Calculated properties

| Crystal | Symmetry | System | Theory | Atomic volume [A^3/atom] | observed |
|---|---|---|---|---|---|
| Cu3NbO4 | I-42m, no. 121 | - | HSE06 hybrid DFT | 12.8 | - |
| TiSnS2Se2 | Cm, no. 8 | uniaxial strain ε = -2.4% along [010] | r2SCAN+D3(BJ) | 22.8 | - |
| SrMnBi2 | I-4m2, no. 119 | - | DFT (PBEsol) | 28.3 | SrMnBi2 (I4/mmm): volume = 30.32 Å³/atom (diffraction) |
| Ca2MgAuN | P4/mmm | - | SOGGA | 19.4 | - |
| ordered Si0.5Ge0.3Sn0.2 | Cm, no. 8 | uniaxial strain ε = +1.5% along [001] | GFN1-xTB (tight binding) | 24.4 | - |
| NiAs-type beryllium selenide | - | under 4 GPa | PET-OMat-S+D3(BJ) (machine-learned potential) | 13.8 | - |
| CoCu3Al6 | P3m1, no. 156 | - | DFT (PBEsol) | 14.1 | - |
| CrAs2 (chromium diarsenide) | P6_3/mmc, no. 194 | - | PET-OMat-S (machine-learned potential) | 17.6 | - |
| Ti3NbN2 | Imma, no. 74 | - | DFT (PBEsol) | 12.4 | - |
| SnGeSi8 | Imm2 | +2% uniaxial strain along [001] | GFN1-xTB (tight binding) | 23.2 | - |
| Hf4InC3 | P6_3/mmc, no. 194 | - | MACE-MPA-0 (machine-learned potential) | 15.1 | - |
| C10H4N4S4 | P21/c | at 4 GPa | rVV10 | 11.0 | C10H4N4S4 (P21/c) at ambient pressure: volume = 13.06 Å³/atom (291 K, diffraction) |